formula, space group, system, functional, remark, result, lab value
W4Cr3, R-3m, -, DFT (PBEsol), -, average volume per atom 13.9 Å³ per atom, -
Ce2HfO6, P-3m1, -1% uniaxial strain along [0001], DFT (PBEsol), doubtful: the result may have an error that comes from the set-up or the analysis, CBM effective mass 4.79 m_e, -
Sr2OTe, P4/nmm, at 8 GPa, HSE06 hybrid DFT, -, theoretical minimum direct energy gap 2.502 eV; median optical transition energy 6.940 eV, -
monoclinic ordered In₁.₅Al₀.₅NP, #8, -, r2SCAN-L, -, electronic density of states near the Fermi level (within about 0.2 eV) 0.070 states/eV per atom, -
monoclinic Hf₂TaW₆, #12, -, vdW-DF-cx, -, electronic density of states near the Fermi level (within about 0.2 eV) 0.747 states/eV per atom, -
hexagonal LaNiAl, #187, -, optB88-vdW, -, average volume per atom 22.1 Å³ per atom, -
hexagonal ordered Fe₃Al₀.₅Ga₀.₅Si₂, #191, -, r2SCAN meta-GGA, -, formation energy -0.19 eV/atom, -
tetragonal FePt₃Ni₁₂, #123, P = 6 GPa, EAM (force field), -, average volume per atom 11.0 Å³ per atom, -
rhombohedral KBrF₂, #166, -, SCAN, -, formation energy -1.94 eV/atom, -
elpasolite Cs₂NaYBr₆, #225, "biaxial ε∥ = +1.6%, (001) plane", rSCAN, -, theoretical minimum direct energy gap 4.688 eV, -
rhombohedral Ti₂VNi₃, #166, uniaxial strain ε = -1% along [11̄00], DFT (PBEsol), -, "electronic density of states near the Fermi level (within about 0.2 eV) 1.323 states/eV per atom; energy relative to the unstrained structure 0.946 meV/atom; uniaxial stress (+ tensile, − compressive) -2.545 GPa", -
hexagonal K₄Na₂PBi, #187, -, PET-MAD-S 1.6 (machine-learned potential), -, lowest zone-center optical phonon frequency (negative if imaginary) 49.93 cm⁻¹, -
orthorhombic Mn₃Fe₃PdNi, #63, P = 4.5 GPa, PBEsol+DMFT, -, largest long-lived d-shell local moment in the paramagnetic state 3.192 μ_B; maximum equal-time d-shell moment 3.437 μ_B, -
hexagonal Ti₄InPbN₂, #187, "biaxial ε∥ = -3.6%, (0001) plane", DFT (PBEsol), -, average volume per atom 14.0 Å³ per atom, -
monoclinic KAlS₂, #5, -, DFT-LDA, -, theoretical minimum direct energy gap 3.112 eV, -
tetragonal Sr₂CaSnO, #123, -, DFT (PBEsol), -, Voigt–Reuss–Hill shear modulus 40.71 GPa; isotropic Young's modulus in the Voigt–Reuss–Hill (VRH) scheme 96.84 GPa; single-crystal elastic constant C11 104.8 GPa; single-crystal elastic constant C12 20.11 GPa; single-crystal elastic constant C13 31.29 GPa; single-crystal elastic constant C33 92.88 GPa, -
tetragonal MoPt₄Ni₄, #139, -, AM05, doubtful: it includes the strain energy of another functional's geometry, formation energy -0.12 eV/atom, -
cubic STO, -, [001]–[110] shear strain: +4.5%, HSE06 hybrid DFT, doubtful: two programs disagree under PBEsol, reflectivity R(λ = 589 nm) 14.47 %; extinction coefficient κ (λ = 193 nm) 1.538, -
hexagonal ZrV₂, #191, -, HSE06 hybrid DFT, -, electronic density of states near the Fermi level (within about 0.2 eV) 1.007 states/eV per atom, -
trigonal FeCoPd₂, #156, -, DFT (PBEsol), -, electronic density of states near the Fermi level (within about 0.2 eV) 1.171 states/eV per atom; avg. Fermi velocity vF 2.595 10⁵ m/s; spin polarization P close to the Fermi level -63.31 %; maximum local spin moment 2.740 μ_B, -
monoclinic ordered Ca₂Mg₀.₅Cd₀.₅PAs, #8, "biaxial ε∥ = +1%, (001) plane", r2SCAN meta-GGA, -, average volume per atom 24.9 Å³ per atom, -
orthorhombic HCl (hydrogen chloride), #62, P = 1.5 GPa, HSE06+D3, -, longest Cl–X distance (X = first-shell neighbor) 1.297 Å; volumetric strain -17.43 %, -
hexagonal HgSnSeTe, #186, -, HLE17, -, harmonic average of the effective mass of holes over crystal directions 0.415 m_e, -
tetragonal ordered W₀.₇₅Mo₀.₂₅O₃, #107, "under uniaxial strain of +2.4% in the [100] direction, other dimensions fixed", TASK, doubtful, extinction coefficient κ (λ = 589 nm) 0.273, -
Ce4Pt3AuIn2, Amm2, -, DFT (PBEsol), -, formation energy -0.87 eV/atom, -
monoclinic Ag₇Ga₃, #12, -, HSE06 hybrid DFT, -, electronic density of states near the Fermi level (within about 0.2 eV) 0.247 states/eV per atom, -
triclinic C₆H₆Ga₂F₂O₄, #2, -, HSE06+D3, -, CBM effective mass 1.24 m_e, -
PS, P-3m1, -, r2SCAN+D3(BJ), -, average volume per atom 18.4 Å³ per atom, PS (C2/c): volume = 23.57 Å³/atom (diffraction)
tetragonal Sr₂B₂SiO₇, #113, -, SevenNet-0 (machine-learned potential), -, average volume per atom 11.5 Å³ per atom, -
CuW3, Immm, on the lattice of TiW3, r2SCAN meta-GGA, -, average nearest-neighbour interatomic distance 2.698 Å; mean Cu-site bond distance (CN = 14) 2.929 Å, -
trigonal ordered In₀.₅Sc₀.₅N, #164, P3̄m1 atomic arrangement with 25% mixed pairs, HSE06 hybrid DFT, -, "E_rel (reference: P3̄m1 ordering, 50% unlike pairs) -7.249 meV/atom", -
BaSrCl4, P4/mmm, -, PET-MAD-S 1.6 (machine-learned potential), -, lowest zone-center optical phonon frequency (negative if imaginary) 72.97 cm⁻¹, -